DFT results

γ-tantalum oxynitride by HSE → theoretical least direct gap 3.66 eV; vs experiment: smallest direct gap 2.59 eV (powder, optical)
tetragonal SrTe3O8 (space group #84) by HSE → theoretical least direct gap 3.76 eV
BaO2 (space group Pa-3) by r²SCAN → theoretical least direct gap 3.06 eV
monoclinic tin selenohypodiphosphate (space group #7) by HSE → theoretical least direct gap 2.15 eV; vs experiment: band gap 2.0 eV (77 K)
orthorhombic NbLiCs2Te4 (space group #70) by HSE → theoretical least direct gap 1.78 eV
monoclinic Ca5Si2N6 (space group #12) by HSE → theoretical least direct gap 3.76 eV
Cu2MgIn2S5 (space group Cm) by HSE → theoretical least direct gap 1.24 eV
triclinic Sc4As2O9 (space group #1) by r2SCANh → theoretical least direct gap 4.13 eV, theoretical band gap with spin-orbit coupling 3.83 eV, density 3.73 g/cm³, energy above competing phases 167 meV/atom
monoclinic sodium heptafluoroniobate (space group #15) by r²SCAN → theoretical least direct gap 5.46 eV
monoclinic Hf4CaO9 (space group #12) by HSE → theoretical least direct gap 3.36 eV, theoretical band gap with spin-orbit coupling 3.36 eV
tetragonal tribarium silicate (space group #140) by HSE → theoretical least direct gap 5.07 eV, theoretical band gap with spin-orbit coupling 5.01 eV, density 5.76 g/cm³, energy above competing phases -1 meV/atom
columbite magnesium niobate by HSE → theoretical least direct gap 5.30 eV, theoretical band gap with spin-orbit coupling 5.30 eV, density 5.00 g/cm³, energy above competing phases -43 meV/atom; vs experiment: optical gap 4.2 eV (single crystal, 15 K, optical absorption edge), density 5.04 g/cm³ (columbite)
monoclinic Be2Si2As3P (space group #5) by r²SCAN → theoretical least direct gap 1.33 eV
hexagonal indium monoselenide (space group #186) by HSE → theoretical least direct gap 1.17 eV; vs experiment: InSe (rhombohedral, R3m): smallest direct gap 1.35 eV
orthorhombic TaAgRb2Te4 (space group #70) by r2SCAN+rVV10 → theoretical least direct gap 1.44 eV
Mg2SnGeN4 (space group I-42m) by HSE → theoretical least direct gap 2.56 eV
Co2Mn3O8 (space group Pmn21) by r2SCAN+U → theoretical least direct gap 1.57 eV
monoclinic In2C4As2N2H16S7 (space group #15) by HSE → theoretical least direct gap 3.80 eV
rhombohedral HfMgN2 (space group #166) by r2SCAN+rVV10 → theoretical least direct gap 2.74 eV
monoclinic ZnCu2GeTe3S (space group #8) by HSE → theoretical least direct gap 0.72 eV, density 5.62 g/cm³, energy above competing phases 43 meV/atom
K3Y(BO3)2 (space group Pnnm) by HSE → theoretical least direct gap 4.87 eV, theoretical band gap with spin-orbit coupling 4.87 eV
rhombohedral SrHfB2O6 (space group #148) by HSE → theoretical least direct gap 7.18 eV
Sb4S3 (space group Pnma) by HSE → theoretical least direct gap 2.11 eV
delafossite LuAgO2 (space group R-3m) by HSE → theoretical least direct gap 4.34 eV
orthorhombic vanadium(V) oxide (space group #62) by HSE → theoretical least direct gap 3.72 eV; vs experiment: V2O5 (Pmmn): smallest direct gap 2.3 eV (powder, diffuse reflectance)
AgAlTe2 (space group I-42d) by HSEsol → theoretical least direct gap 2.09 eV, theoretical band gap with spin-orbit coupling 1.88 eV, density 5.43 g/cm³, energy above competing phases -61 meV/atom; vs experiment: band gap 2.27 eV (chalcopyrite, 300 K), band gap 2.27 eV
monoclinic nickel tungstate (space group #13) by HSE → theoretical least direct gap 4.06 eV, theoretical band gap with spin-orbit coupling 3.93 eV; vs experiment: band gap 2.97 eV (wolframite); NiWO4 (P2/c): smallest direct gap 3.0 eV (nanostructure, UV-Vis-NIR absorbance)
rhombohedral GaZnAsS (space group #160) by r²SCAN → theoretical least direct gap 1.49 eV
Sr3Al3TaSi2O14 (space group P321) by r2SCANh → theoretical least direct gap 6.28 eV, density 4.57 g/cm³, energy above competing phases -12 meV/atom
cubic PaCaF6 (space group #225) by r²SCAN → theoretical least direct gap 1.89 eV
In3GaO6 (space group Ia-3) by HSE → theoretical least direct gap 2.82 eV
Tl2S3 (space group Cc) by HSE → theoretical least direct gap 1.22 eV